DFT results

Task: estimate the DFT-LDA result for YClBr2 in #12.
Answer: volume 31 A^3/atom

Q: What does DFT-LDA give for ordered Ca2LaAl0.5In0.5O in #139?
A: The volume is 23 A^3/atom.

Q: What does HSE06 hybrid DFT give for SrAuZnGa2 in I-4m2?
A: The volume is 21 A^3/atom.

Task: estimate the DFT (PBEsol) result for SrCaPtAl in #160.
Answer: volume 31 A^3/atom

Task: estimate the MACE-MPA-0 (machine-learned potential) result for Ti3Nb2Pd in #123.
Answer: volume 17 A^3/atom

Task: estimate the r2SCAN+SOC result for Nb2W3 in #166.
Answer: volume 17 A^3/atom

Task: estimate the HSE06 hybrid DFT result for W2Co in #140.
Answer: volume 14 A^3/atom

Task: estimate the r2SCAN meta-GGA result for La3AuN3 in #123.
Answer: volume 18 A^3/atom

Q: What does rVV10 give for C6H4ClNO2 in #1?
A: The volume is 11 A^3/atom.
As measured, it has a volume of 11.08 Å³/atom (90 K, diffraction).

Q: What does DFT-LDA give for NaCl-type tin monoarsenide (at p = 3 GPa)?
A: The volume is 22 A^3/atom.

Task: estimate the DFT (PBEsol) result for Li2MgGeS2Se2 in #5.
Answer: volume 22 A^3/atom

Task: estimate the PET-OMat-S (machine-learned potential) result for Hf2RuNi in #123.
Answer: volume 17 A^3/atom

Q: What does SevenNet-l3i5 (machine-learned potential) give for IrInO4 in P21/c?
A: The volume is 12 A^3/atom.

Task: estimate the r2SCAN+SOC result for ordered Sn0.875Ge0.125 in #8.
Answer: volume 34 A^3/atom

Task: estimate the r2SCAN meta-GGA result for Be4ZnSe5 in I-4m2.
Answer: volume 18 A^3/atom

Q: What does WC give for β-PdCu?
A: The volume is 13 A^3/atom.
Experiment gives it a volume of 13.34 Å³/atom (diffraction).